KYTe2 (space group R-3m) by hybrid DFT (HSE06) => calculated band gap 1.98 eV
tetragonal InSbO4 (space group I4_1md) by optB86b-vdW => density 6.63 g/cm³, energy above competing phases 34 meV/atom [expt.: InSbO4 (monoclinic): density = 6.89 g/cm³]
H|Si5|H at +1.5% strain with 12×10¹² holes per cm² by VASP (PBE, rigid bands) => Stark shift of the gap -53 meV, gate voltage -1.23 V, capacitance-equivalent thickness 1.86 nm
tetragonal Mg2Ir5B2As (space group P4/mbm) by r²SCAN, with faces that a learned potential relaxed and DFT didn't => formation energy of a 5 nm particle, from slabs that a learned potential relaxed and DFT didn't -0.255 eV per atom
tetragonal LaRu2Si2(001) (space group I4/mmm) by r²SCAN+rVV10 => surface energy 1.60 J/m²
rhombohedral HfNF (space group R-3m) by r²SCAN+rVV10 => density 10.26 g/cm³, energy above competing phases 38 meV/atom, cohesive energy 6.98 eV/atom
tetragonal ScZr (space group P4/mmm) by DFT (r2SCAN) => largest atomic moment 0.24 μB, magnetisation 0.00 T, size of the spin polarisation at Fermi level 0.0 %, lead of parallel spins over the best other order -9 meV per magnetic atom
TlAl4P3S2 (space group P-4m2), (001) surface by r²SCAN+rVV10 => semilocal ionisation energy 4.22 eV, semilocal electron affinity 2.28 eV
A15 Nb3Ga by DFT (r2SCAN) => volume 17.2 Å³ per atom [expt.: volume = 17.21 Å³/atom (diffraction)]
CsCuO (space group Cmcm), (100) surface by r²SCAN+rVV10 => surface energy 0.34 J/m²
GdTaO4 (space group P2/c) by DFT (r2SCAN) => volume 12.6 Å³ per atom [expt.: volume = 12.61 Å³/atom (diffraction)]
hexagonal LiMg3 (space group P6_3/mmc) by DFT (r2SCAN) => volume 21.5 Å³ per atom
tetragonal Cu2Ge5Se12 (space group I-4) by DFT (r2SCAN) => net moment 0.00 μB per atom
cubic Ba2MgSeO6 (space group Fm-3m) by r²SCAN+rVV10 => volume 12.5 Å³ per atom
diamond C(111) (θ_F = ⅔ ML, θ_H = ⅓ ML) under an applied strain of −2% by DFT-PBEsol => grafting energy 0.709 eV per site
rhombohedral KZrSe2(10-17) (space group R-3m) by DFT-PBE => work function 2.32 eV
cubic ZnAl2Se4(111) (space group Fd-3m) by r²SCAN+rVV10 => semilocal ionisation energy 6.85 eV, semilocal electron affinity 4.77 eV
Cs2MgBr4 (space group I4/mmm) by r²SCAN+rVV10 => density 4.03 g/cm³, energy above competing phases 14 meV/atom, cohesive energy 3.27 eV/atom
rhombohedral LiAl(CO3)2 (space group R-3), compare: mixture by DFT (LDA) => volume in LDA 8.26 Å³ per atom, formation energy in LDA -2.272 eV per atom
Ti4Cd5N3 (space group P63/mmc) by DFT (r2SCAN) => volume 14.6 Å³ per atom
monoclinic GaTe(20-1) (space group C2/m) by r²SCAN+rVV10 => surface energy 0.12 J/m²
monoclinic CaAlTeI3 (space group P2_1/m) by r²SCAN+rVV10 => energy of formation -1.16 eV per atom
LiBaRh (space group P63/mmc) by DFT-PBE => volume 24.4 Å³ per atom
BAs:Be ([Be] = 10^18.45 cm⁻³, growth temperature 900 °C, anion share 1) by our DFT code (r²SCAN) => log10 of the holes per cm³ 18.33, acceptor level 0.0464 eV, log10 of the solubility per cm³ 19.52, supersaturation -0.483 eV
GaAs with a GaP content of 25% and magnesium doping of 10^19.25 cm⁻³, for a growth temperature of 725 °C and an anion share of 0.7 by VASP (PBEsol with hybrid band edges) => log10 of the holes per cm³ 18.74, acceptor level 0.0250 eV, log10 of the compensating charge per cm³ 18.67, supersaturation 0.284 eV
Ca3Mg3AlSi2 (space group P-62m) by DFT (r2SCAN) => net moment 0.00 μB per atom
triclinic Cu9Mg7Al9Te25 (space group P1) by DFT (r2SCAN) => calculated least direct gap 1.67 eV
tetragonal Cu2ZnHfTe4 (space group P-42m) by r²SCAN+D4 => energy of formation -0.33 eV per atom
Li2GeO3 (space group C2/m) by DFT (r2SCAN) => net moment 0.00 μB per atom
monoclinic MgIn2O2Cl4 (space group C2/m), gap: HSE06, wavelength: 589, thickness: 500 by r²SCAN with independent particles and HSE06's gap, at 589 nm => refractive index at 589 nm, if that lies below the direct gap 1.85, birefringence at 589 nm, if that lies below the direct gap 0.059
trigonal Li2B3N3Te(0001) (space group P321) by band alignment in G0W0 (on r²SCAN's bands) => ionisation energy by G0W0 at the most stable face 5.43 eV, electron affinity by G0W0 1.18 eV
Si:Al ([Al] = 10^19 cm⁻³) grown at 1000 °C by VASP (PBEsol with hybrid band edges) => log10 of the holes per cm³ 19.00, acceptor level 0.0327 eV, supersaturation -0.0620 eV